Calculated properties

DFT-HSE06 predicts that iron pyrite (FeS2) (at 20 GPa) has a calculated electronic band gap of 1.7 eV. DFT-PBEsol gives VMoC2 (space group P-3m1, no. 164) a calculated electronic band gap of 0.0 eV. Experiment gives AlGa2N3 (alloy, P63mc) a band gap of 4.09 eV (film, photoluminescence peak). DFT-PBEsol gives AlGa2N3 (space group I-4m2, no. 119) a calculated electronic band gap of 2.4 eV. In the lab, InAgO2 (R-3m) shows an optical gap of 2.1 eV (from a Tauc plot, at an unstated temperature, by diffuse reflectance, on a powder). vdW-DF-cx gives delafossite InAgO2 (space group R-3m, no. 166) (+1% biaxial strain in the (0001) plane) a calculated electronic band gap of 0.4 eV. As measured, unstrained GaAs (cubic, F-43m) has a band gap of 1.42 eV (direct). WC predicts that zinc-blende GaAs (-0.5% uniaxial strain along [110]) has a calculated electronic band gap of 0.3 eV. Measurements on MoBaO4 (I41/a) find an optical gap of 4.43 eV (at an unstated temperature, by optical absorption, on a single crystal). DFT-PBEsol predicts that scheelite-type MoBaO4 (space group I41/a, no. 88) (at 6 GPa) has a calculated electronic band gap of 4.0 eV. Experimentally, unstrained CdBr2 (R-3m) has a band gap of 4.47 eV. LDA (VWN) predicts that CdCl2-type CdBr2 (+2.4% biaxial strain in the (0001) plane) has a calculated electronic band gap of 2.2 eV. DFT-HSE06 gives Al2PAs (space group P3m1) a calculated electronic band gap of 2.4 eV. HSE06@PBE predicts that Al2InN3 (space group P3m1, no. 156) has a calculated electronic band gap of 2.3 eV. revPBE gives Al3NP2 (space group Imm2, no. 44) (on the lattice of Ga3NP2) a calculated electronic band gap of 0.5 eV. DFT-PBE predicts that Ga2Al2Ca (space group P-3m1, no. 164) has a calculated electronic band gap of 0.0 eV. In the lab, NbP (I41md) shows a band gap of 0 eV (a metal, no gap). DFT-r2SCAN predicts that NbP (space group I41md, no. 109) has a calculated electronic band gap of 0.0 eV.